Simulation summary

Formula; Space group; Case; Theory; Remark; Computed E_gap [eV]; observed
monoclinic SbS2; P21; -; r²SCAN+rVV10; -; 1.27; -
rhombohedral Cd3Ga2Se6; R3; -; HSE06 hybrid DFT; -; 1.86; -
In4Te3; Pnnm; -; r²SCAN+rVV10; -; 0.33; band gap = 0.48 eV
hexagonal ordered Mg7Ga0.5Al0.5; P-6m2; -; r2SCAN meta-GGA; -; 0.00; -
SrH(OH); P4/nmm; -; HSE06 hybrid DFT; -; 4.25; -
tetragonal AgInS2; -; -; r²SCAN+rVV10; -; 0.79; band gap = 1.9 eV (chalcopyrite, direct, at unspecified low temperature, electroreflectance)
monoclinic ordered ZnSnAs1.5P0.5; C2; -; G0W0 with spin-orbit coupling; -; 0.81; -
orthorhombic BaZrTe3; Pnma; -; HSE06 hybrid DFT; -; 0.31; -
tetragonal ordered Mg0.5Hg0.5SnAs2; I-4; -; HSE06 hybrid DFT; -; 0.46; -
monoclinic PbTi2O6; C2/m; -; GW (G₀W₀@r²SCAN); -; 2.40; -
orthorhombic La2GdO3; Immm; -; r2SCAN meta-GGA; -; 0.00; -
hexagonal TlScS2; P63/mmc; -; HSE06 hybrid DFT; -; 1.44; band gap = 1.51 eV (optical)
orthorhombic ZnAlSbTe; Pmm2; -; HSE06 hybrid DFT; -; 1.34; -
cubic Mg2Si; Fm-3m; -; r²SCAN0; -; 1.29; band gap = 0.77 eV (cubic)
tetragonal CaSnN2; P-4m2; spin-restricted; r2SCAN meta-GGA; -; 0.78; CaSnN2 (R-3m): band gap = 2.3 eV (UV-vis diffuse reflectance)
monoclinic Sc3AsTe3; P21/m; -; HSE06 hybrid DFT; -; 0.00; -
monoclinic Ge3As2P; C2/m; -; an optimally tuned hybrid with spin-orbit coupling; -; 0.98; -
triclinic SrWN3; P1; -; HSE06 hybrid DFT; -; 1.99; -
cubic Ti6InSb; Pm-3; -; r2SCAN meta-GGA; -; 0.00; -
orthorhombic LiAlSe2; Pna21; -; HSE06 hybrid DFT; -; 4.22; band gap = 3.6 eV (powder, optical band gap)
spinel ZnFe2O4; -; -; HSE06 hybrid DFT; -; 3.28; optical gap = 1.92 eV
cubic La3Au3Bi4; I-43d; -; r2SCAN meta-GGA; -; 0.56; -
LiMgPdSn-type MnFeCoGa; -; -; r2SCAN meta-GGA; -; 0.00; -
monoclinic KMnO4; P21/c; -; HSE06 hybrid DFT; -; 3.23; -
monoclinic Li3PaS4; P2/c; -; HSE06 hybrid DFT; -; 2.78; -
rhombohedral MgHfO3; R-3; -; r2SCAN meta-GGA; -; 5.59; -
monoclinic La2C2F; C2/c; -; r²SCAN+rVV10; -; 0.00; -
cubic LiCo4As12; Im-3; -; r2SCAN meta-GGA; -; 0.00; -
orthorhombic KGeON; Pca21; -; DD-RSH-CAM with spin-orbit coupling; -; 6.02; -
monoclinic SrAlSiN3; Cc; -; HSE06 hybrid DFT; -; 4.60; -
triclinic Na2Te4O9; P-1; -; HSE06 hybrid DFT; -; 4.25; -
hexagonal CsDyO2; P63/mmc; -; DD-r²SCANH; 4f levels left out; 5.32; -